Calculated properties

| Compound | Symmetry | Method | Remark | Computed Eg [eV] | measured |
|---|---|---|---|---|---|
| PrRh2Si2 | I4/mmm | r2SCAN | 4f levels left out | 0.00 | band gap = 0 eV (a metal, no gap) |